{"compound": "As1 In4 P3", "space_group": "I212121", "system": "Ge incorporated on the As sublattice (Ge_As), 1/4 substitution", "method": "r2SCAN+D3(BJ)", "remark": "doubtful", "calculated largest eigenvalue gap in the neighborhood of the Fermi level [eV]": 0.624}
{"compound": "Mo1 O6 Sc2", "space_group": "P42/mnm", "system": "(001) surface, 13.9 Å thick", "method": "GGA-PBEsol", "surface energy σ [J m⁻²]": 1.34}
{"compound": "Al1 Ga5 N3 Sb3", "space_group": "Cm", "system": "(010) surface, 11.1 Å thick", "method": "MACE-MPA-0 (machine-learned potential)", "surface energy σ [J m⁻²]": 0.20}
{"compound": "clinoenstatite-type magnesium metagermanate", "system": "Au incorporated on the Mg sublattice (Au_Mg) (site 2 of 2), 12.5% Au substitution", "method": "HSE", "calculated largest eigenvalue gap in the neighborhood of the Fermi level [eV]": 2.105, "calculated energy gap between occupied and unoccupied states [eV]": 2.105, "total spin magnetic moment of the cell [μ_B]": 1, "maximum site-projected spin moment [μ_B]": 0.554, "observed": "undoped MgGeO3 (Pbca): optical gap 5.68 eV (polycrystal, 295 K, diffuse reflectance)"}
{"compound": "NaTlS3", "space_group": "Cm", "system": "neutral Tl vacancy, 30-atom cell, from the pure elements", "method": "HSE", "remark": "doubtful: it includes the strain energy of another functional's geometry", "defect formation energy [eV]": 1.43}
{"compound": "tetragonal SrHfO3", "space_group": "I4/mcm", "system": "Mn substituting for Hf, 1 in 6", "method": "HSE", "substitution energy E_sub [eV]": 6.05}
{"compound": "In4PSb3", "space_group": "R3m", "method": "r2SCAN+D3(BJ)", "average DOS within approximately ±0.2 eV of the Fermi level [states/eV per atom]": 0.037}
{"compound": "Co2 Hf1 Ni1 Si5", "space_group": "P3m1", "method": "GGA-PBEsol", "average DOS within approximately ±0.4 eV of the Fermi level [states/eV per atom]": 0.382}
{"compound": "RhAuCuZn", "space_group": "F-43m", "system": "(110) surface, 10.6 Å film", "method": "GGA-PBEsol", "surface energy σ [J m⁻²]": 1.64}
{"compound": "C2 Cs1 O2", "space_group": "C2/m", "system": "neutral O-site vacancy (V_O), pure-element reservoirs, 40-atom supercell", "method": "DFT-LDA", "remark": "doubtful: it includes the strain energy of another functional's geometry", "defect formation energy [eV]": 4.88}
{"compound": "K2YO6I", "space_group": "Fm-3m", "system": "(110) surface, 5.8 Å film", "method": "GGA-PBEsol", "surface energy σ [J m⁻²]": 1.10}
{"compound": "In2 Zr1", "space_group": "I41/amd", "system": "(001) surface, 20.3 Å thick", "method": "r2SCAN+SOC", "workfunction [eV]": 3.84}
{"compound": "Al1 Ga3 In1 P5", "space_group": "Cm", "method": "HSE", "minimum nearest-neighbour distance [angstrom]": 2.363}
{"compound": "Ga5 Ni1 Pd1 Sr1", "space_group": "Imm2", "system": "(010) surface, 17.8 Å thick", "method": "vdW-DF3-opt1", "calculated VBM–CBM gap [eV]": 0.00}
{"compound": "Au1 Ir2 La3 Mg3", "space_group": "P-62m", "method": "GGA-PBEsol", "bulk modulus B [GPa]": 81}
{"compound": "Ta2C", "space_group": "P-31m", "system": "(10-10) surface, 12.4 Å film", "method": "HSE", "average DOS within approximately ±0.2 eV of the Fermi level [states/eV per atom]": 0.393}